Calculated properties

According to r2SCAN+D3, paraelectric rubidium dihydrogen phosphate (I-42d, no. 122) has a lattice constant a of 7.513 Å and a lattice constant c of 7.217 Å. Experimentally, it has a = 7.607, c = 7.299 Å (paraelectric tetragonal, 298 K, neutron diffraction).

According to r2SCAN, α-pentatantalum trisilicide has a cohesive energy of 7.39 eV per atom.

At the PBEsol level, potassium chromate (Pnma, no. 62) shows a volume of 16.5 Å³ per atom. Experiment gives it a volume of 16.84 Å³/atom (diffraction).

At the vdW-DF3-opt2 level, chalcopyrite cadmium tin phosphide (I-42d, no. 122) shows a volume of 25.6 Å³ per atom.

At the revPBE+D3 level, MgAgAs-type ErPdSb shows an energy of formation of -1.08 eV per atom.

At the rVV10 level, MgIn2S4 (Imma) (remark: in the model cell's axes, which needn't be the real crystal's) shows an elastic constant C11 of 114 GPa, an elastic constant C12 of 32.8 GPa, an elastic constant C13 of 57.4 GPa, an elastic constant C33 of 84.0 GPa, an elastic constant C44 of 36.7 GPa and an elastic constant C66 of 13.1 GPa.

According to revPBE, LaCu₂ (P6/mmm, no. 191) has a volume of 21.6 Å³ per atom. Experimentally, it has a volume of 20.81 Å³/atom (diffraction).

According to revPBE+D3, potassium trimolybdate (C2/c, no. 15) has a volume of 16.7 Å³ per atom. As measured, it has a volume of 16.02 Å³/atom (diffraction).

At the revPBE+D3 level, tetragonal thallium indium diselenide shows an elastic constant C33 of 78.5 GPa, an elastic constant C44 of 15.2 GPa and an elastic constant C66 of 13.9 GPa. When TlInSe2 (I4/mcm) is measured, the C33 is 83.54 GPa (single crystal, ultrasonic pulse-echo overlap), the C44 is 11.88 GPa (single crystal, ultrasonic pulse-echo overlap) and the C66 is 11.24 GPa (single crystal, ultrasonic pulse-echo overlap).

At the r2SCAN-L level, BiPS4 (Ibca) shows a volume of 24.6 Å³ per atom. Experiment gives it a volume of 24.13 Å³/atom (diffraction).

According to BEEF-vdW, rock-salt europium telluride has a net moment of 3.50 μB per atom.

At the r2SCAN+D4 level, KTP-type rubidium titanyl phosphate shows a bulk modulus of 92 GPa.